Q: What does DFT (r2SCAN) give for Ag1 I6 In1 Na1 Y1 (R3, #146) (biaxial ε∥ = +1%, (0001) plane)?
A: The volume per atom is 40 Å^3/atom.

Task: estimate the DFT (r2SCAN) result for Mg1 N1 Rh1 (P4/mmm, #123).
Answer: volume per atom 12 Å^3/atom

Task: estimate the HSE06+D3(BJ) result for Al3 In1 Se3 Te1 (Cm, #8).
Answer: volume per atom 26 Å^3/atom

Task: estimate the DFT (r2SCAN) result for Li3 O4 Rh1 (Cmmm, #65) (biaxial ε∥ = +2%, (010) plane).
Answer: volume per atom 9 Å^3/atom

Task: estimate the r²SCAN+D4 result for In2 Mg1 S3 Se1 (P1, #1) (+3.6% uniaxial strain parallel to [100]).
Answer: volume per atom 26 Å^3/atom

Task: estimate the vdW-DF-cx result for Cs2ZrCl6 (P-3m1) (+0.5% uniaxial strain along [1-100]).
Answer: volume per atom 30 Å^3/atom
In the lab, unstrained Cs2ZrCl6 (Fm-3m) shows a volume of 31.50 Å³/atom (diffraction).

Task: estimate the DFT (r2SCAN) result for Al1 Au2 Zr1 (Fm-3m, #225).
Answer: volume per atom 18 Å^3/atom

Q: What does BEEF-vdW give for Fe2 Ir1 Zn1 (P4/mmm, #123)?
A: The volume per atom is 13 Å^3/atom.

Task: estimate the PET-OMAD-S (machine-learned potential) result for Te3 Y4 (R-3m, #166).
Answer: volume per atom 29 Å^3/atom

Task: estimate the DFT (PBEsol) result for AlBiO4 (Cmcm).
Answer: volume per atom 12 Å^3/atom

Task: estimate the HSE06+D3(BJ) result for 1T-HfSe2 (P-3m1) (-2.4% uniaxial strain along [11-20]).
Answer: volume per atom 23 Å^3/atom

Q: What does DFT (r2SCAN) give for Cs2Sr2PBi (P4mm)?
A: The volume per atom is 45 Å^3/atom.

Task: estimate the hybrid DFT (HSE06) result for Au2 Ba1 Ga1 (R-3m, #166).
Answer: volume per atom 26 Å^3/atom

Q: What does DFT (PBEsol) give for BeCdSe2 (P-4m2)?
A: The volume per atom is 22 Å^3/atom.

Q: What does AM05 give for Ag2 Ga2 S3 Te1 (C2, #5) (biaxial ε∥ = -1.5%, (010) plane)?
A: The volume per atom is 23 Å^3/atom.

Q: What does DFT (r2SCAN) give for Hg5 Mg1 Se2 Te4 (P3m1, #156)?
A: The volume per atom is 33 Å^3/atom.

Task: estimate the DFT (r2SCAN) result for cubic barium disilicide (biaxial ε∥ = -1.2%, (001) plane).
Answer: volume per atom 25 Å^3/atom
In the lab, unstrained BaSi2 (P-3m1) shows a volume of 25.20 Å³/atom (diffraction).

Q: What does rVV10 give for ZrTe2 (zirconium ditelluride) (R-3m, #166) (-2.4% uniaxial strain parallel to [11-20])?
A: The volume per atom is 32 Å^3/atom.

Task: estimate the DFT (r2SCAN) result for WCu (Pmmn).
Answer: volume per atom 14 Å^3/atom

Q: What does DFT (PBEsol) give for Cr3PtN (Pm-3m) (remark: not the ground state; doubtful)?
A: The volume per atom is 11 Å^3/atom.

Task: estimate the DFT (r2SCAN) result for Ag1 Al1 Hg2 Te4 (I-42m, #121) (at 6 GPa).
Answer: volume per atom 30 Å^3/atom

Task: estimate the DFT (PBEsol) result for Ag2 Ba1 Sb2 Sr1 (P-4m2, #115).
Answer: volume per atom 32 Å^3/atom

Task: estimate the EAM (force field) result for γ-TiCu (biaxial ε∥ = +1.2%, (100) plane).
Answer: volume per atom 15 Å^3/atom
Experimentally, unstrained TiCu (P4/nmm) has a volume of 14.22 Å³/atom (diffraction).

Task: estimate the PET-MAD-S 1.6 (machine-learned potential) result for Hf1 Ni2 Si2 (I4/mmm, #139).
Answer: volume per atom 13 Å^3/atom